DFT results

When 3C-silicon carbide (F-43m) (+0.75% biaxial strain in the (110) plane) is calculated with PBEsol, the calculated smallest direct gap is 4.323 eV. Experimentally, unstrained SiC (cubic, F-43m) has a smallest direct gap of 6.0 eV (300 K).
We ran PBE0@PBE on spinel cadmium thioaluminate and found that its calculated smallest direct gap is 4.184 eV. In the lab, CdAl2S4 (tetragonal, I-4) shows a band gap of 4.2 eV (approximate).
When vacancy-ordered double perovskite Cs2PtCl6 (Fm-3m) is calculated with PBE, the calculated smallest direct gap is 2.026 eV. In experiments on it, the optical gap is 2.16 eV (powder).
We ran PW91 on lanthanum indate (P3m1) and found that its calculated smallest direct gap is 1.823 eV.
When scandium aluminate (R3c) is calculated with MS2, the calculated smallest direct gap is 5.410 eV.
When α-cesium lead iodide (at 3 GPa) is calculated with GW (G0W0 from PBE), the calculated smallest direct gap is 1.701 eV.
We ran HSEsol on sodium disilicate (P4/mmm) (-0.5% biaxial strain in the (100) plane) and found that its calculated smallest direct gap is 4.322 eV.
When alpha-germanium telluride (+0.75% biaxial strain in the (0001) plane) is calculated with revPBE, the calculated smallest direct gap is 0.855 eV.
When MgCd3O4 (P3m1) (-1% uniaxial strain along [0001]) is calculated with HSE06@PBE, the calculated smallest direct gap is 1.455 eV.
When rock salt magnesium selenide (+1.2% biaxial strain in the (111) plane) is calculated with HSE06@PBE, the calculated smallest direct gap is 3.354 eV. When unstrained MgSe (zinc blende, F-43m) is measured, the band gap is 4.05 eV (300 K).
We ran PBE0@PBE on a two-dimensional (2D) nanosheet of Hf3S4Se2 (+1% uniaxial strain in its plane, at right angles to a shortest lattice vector, other dimensions held) and found that its calculated smallest direct gap is 2.715 eV.
When PbHfS3 (Pnma) (-1.5% uniaxial strain along [010], other dimensions held) is calculated with HSE06@PBE, the calculated smallest direct gap is 2.321 eV.
When Sc2O3 (Fdd2) is calculated with LDA, the calculated smallest direct gap is 2.807 eV. Experiment gives Sc2O3 (Ia-3) a band gap of 6.3 eV.
We ran PBEsol on MgZnSi2Sb4 (I-4) and found that its calculated smallest direct gap is 0.478 eV.
When cubic perovskite BiGaO3 is calculated with PBEsol, the calculated smallest direct gap is 1.885 eV.
When TaVO5 (P2_1/m) (at 20 GPa) is calculated with WC, the calculated smallest direct gap is 1.765 eV.
When GeSi2O6 (C222) (-1% biaxial strain in the (001) plane) is calculated with PBE, the calculated smallest direct gap is 4.675 eV.
We ran HSE06@PBE on tellurium diiodide (P4_2/mnm) and found that its calculated smallest direct gap is 1.367 eV.
When a two-dimensional (2D) nanosheet of TiSnS4 (+1.5% uniaxial strain along a shortest lattice vector) is calculated with PBE, the calculated smallest direct gap is 0.716 eV.
When GeSc2Se2Te2 (Imm2) (-3% uniaxial strain along [001]) is calculated with GLLB-SC, the calculated smallest direct gap is 1.185 eV.
We ran PBE+D3 on In3GaTe2Se2 (P3m1) (remark: doubtful: the gap is so narrow that the bands may be crossed or inverted) and found that its calculated smallest direct gap is 0.210 eV.
When Sc4In3N7 (R-3m) (-2% biaxial strain in the (0001) plane) is calculated with PBEsol, the calculated smallest direct gap is 1.408 eV.
We ran B3LYP on Ba2TiSnO6 (P4/mmm) (+3% biaxial strain in the (110) plane) and found that its calculated smallest direct gap is 4.279 eV.
When antifluorite potassium selenide (-1.5% biaxial strain in the (001) plane) is calculated with GW (G0W0 from PBE), the calculated smallest direct gap is 4.013 eV.